Calculated properties

crystal  symmetry  case  theory  remark  result  lab value
InAsSSe2  P3m1  -  optB88-vdW  doubtful  hole conductivity effective mass (directional harmonic mean) 0.603 m0  -
Y2Pt2Ga3  C2/m  -  GAM  -  cell volume per atom 19.5 Å³ per atom  -
LaIrPd  Imma  +3% biaxial strain in the (001) plane  vdW-DF  -  average DOS within approximately ±0.2 eV of the Fermi level 0.604 states/eV per atom  -
CaLiSeF  P4/nmm  -  DFT-r2SCAN  -  formation enthalpy -2.70 eV/atom  -
Li5PSe  P4/mmm  -  DFT-PBEsol  -  computed direct gap Eg,dir 2.007 eV  -
Ta2Ir5RuC4  I4/mmm  -  DFT-HSE06  -  computed energy gap 0.00 eV  -
ZnNi3O4  Pm-3n  -  CHGNet 0.3.0 (machine-learned potential)  without LO-TO splitting  ω_max(Γ) 422 cm-1  -
C20H14MnO10  P-1  -  LDA+U  -  cell volume per atom 8.6 Å³ per atom  volume = 9.92 Å³/atom (293 K, diffraction)
CuMnGaS3  P1  spins up-down-up-down  PBEsol+U  -  net spin moment 0.00 Bohr magnetons per atom  -
Nb3Ru4Ag  I4/mmm  -  PET-OMat-S (machine-learned potential)  -  elastic tensor component C44 85.44 GPa; Voigt-Reuss-Hill Poisson ratio ν_VRH 0.353; polycrystalline longitudinal sound velocity 5.420 km/s; polycrystalline transverse sound velocity 2.582 km/s; Debye characteristic temperature from elastic data 343.3 K  -
Co3Cu5  Pmm2  -  DFT-r2SCAN  -  average DOS within approximately ±0.2 eV of the Fermi level 0.559 states/eV per atom; spin polarization around the Fermi energy -46.50 %; maximum spin magnetic moment on a single atom 1.923 μ_B  -
Fe2Pt  P-3m1  at 5 GPa  DFT-PBEsol  -  lattice parameter a 4.144 Å; c 5.093 Å; mass per unit volume 13.45 g cm⁻³; mean nearest-neighbour distance 2.501 Å; shortest Fe–neighbor distance in the first coordination shell 2.492 Å; longest Fe–neighbour distance in the first coordination sphere 2.986 Å  -